First-principles data

* ordered GaTe₀.₅S₀.₅, two-dimensional (2D) nanosheet: hybrid DFT (HSE06) (remark: doubtful) CBM depth below vacuum 3.5 eV
* BiSbSeTe₂ (R3m), two-dimensional (2D) nanosheet, 3 layers: r2SCAN+rVV10 (remark: doubtful) CBM depth below vacuum 4.6 eV
* t-hafnium oxide, (100) face, 10.7 Å film: DFT (PBE) CBM depth below vacuum 1.9 eV; vs experiment: HfO2 (phase not stated): electron affinity = 2.7 eV
* PbSiO₄ (Pmn2₁), (100) face, 6.0 Å film: DFT-LDA CBM depth below vacuum 7.4 eV
* Be₂CaCS (P3m1), (112̄0) face, 6.9 Å film: WC CBM depth below vacuum 1.4 eV
* PdK₂C₂ (P3̄m1), (112̄0) face, 10.4 Å film: DFT-LDA CBM depth below vacuum 1.6 eV
* magnesium germanium nitride (MgGeN₂) (P3m1), (112̄0) face, 6.4 Å film: DFT (PBEsol) CBM depth below vacuum 4.0 eV
* CrSiTe3, sheet: HSEsol CBM depth below vacuum 4.4 eV
* Si2GeN4 (P21/m), (010) surface, 4.4 Å film: HSE06@PBE CBM depth below vacuum 4.8 eV
* ordered GeSe₀.₅Te₀.₅ (P2₁/m), two-dimensional (2D) nanosheet, 1 layer: DFT-LDA CBM depth below vacuum 3.6 eV
* alpha-quartz germanium dioxide (P3₁21), (0001) face, 5.6 Å film: WC CBM depth below vacuum 6.3 eV
* ordered Zr₀.₅Ti₀.₅O₂ (I4̄m2), (100) face, 3.9 Å film: DFT (PBE) CBM depth below vacuum 3.4 eV
* Ga₄InP₃As₂ (Cm), (010) face, 5.9 Å film: HSE06@PBE CBM depth below vacuum 4.6 eV
* In₅P₂AsSb₂ (R3m), (112̄0) face, 8.7 Å film: HSE03 CBM depth below vacuum 3.8 eV
* rock-salt barium sulfide (Fm3̄m), (001) face, 9.6 Å film: PBE+D3(BJ) CBM depth below vacuum 2.1 eV; vs experiment: BaS (cubic, Fm-3m): electron affinity = 0.84 eV (800 K)
* tin diselenide (SnSe₂), two-dimensional (2D) nanosheet: PBE+D3 CBM depth below vacuum 5.3 eV
* ScTaO4 (Cmmm), (100) surface, 6.7 Å film: DFT (PBE) CBM depth below vacuum 5.6 eV
* In3Al2GaSe6, sheet: DFT (PBEsol) (remark: doubtful) CBM depth below vacuum 4.0 eV
* sinoite (disilicon dinitride oxide), (010) face, 5.5 Å film: DFT (PBEsol) CBM depth below vacuum 3.8 eV
* ordered Hf₀.₅Zr₀.₅O₂ (P2₁/m), (010) face, 3.6 Å film: DFT-LDA CBM depth below vacuum 3.0 eV
* scheelite-type KO₄I, (001) face, 6.5 Å film: DFT-LDA CBM depth below vacuum 5.1 eV
* ordered Sn₀.₅Ge₀.₅Se (P2₁/m), two-dimensional (2D) nanosheet, 1 layer: HSE06@PBE CBM depth below vacuum 3.8 eV
* In₃TeSeS (Cm), two-dimensional (2D) nanosheet, 1 layer: DFT-LDA CBM depth below vacuum 4.6 eV
* antimony telluride (Sb₂Te₃) (R3̄m), two-dimensional (2D) nanosheet, 2 layers: r2SCAN+D3(BJ) CBM depth below vacuum 4.2 eV
* lithium nitride hydride (Li₄NH) (I4₁/a), (110) face, 5.1 Å film: HSE06@PBE CBM depth below vacuum 1.5 eV
* Si₂CN₄ (Aea2), (100) face, 5.5 Å film: PBE0@PBE CBM depth below vacuum 2.0 eV
* Sb4Se3Te3 (Pm), sheet, 1 layer: DFT (r2SCAN) (remark: doubtful) CBM depth below vacuum 4.6 eV
* AlBN₂ (P3m1), (112̄0) face, 4.3 Å film: PBE0@PBE CBM depth below vacuum 2.6 eV
* GeSiN₂O (P2₁), (001) face, 9.6 Å film: DFT-LDA CBM depth below vacuum 4.1 eV
* PtPBr (P3m1), two-dimensional (2D) nanosheet, 3 layers: PBE+D3(BJ) (remark: doubtful) CBM depth below vacuum 4.5 eV
* epsilon-InSe (P-6m2), sheet, 3 layers: r2SCAN+D3(BJ) CBM depth below vacuum 4.5 eV; vs experiment: InSe (layered, R3m): electron affinity = 4.45 eV (few layers)
* PbMgSeTe (R3m), (112̄0) face, 6.4 Å film: DFT (PBE) CBM depth below vacuum 3.9 eV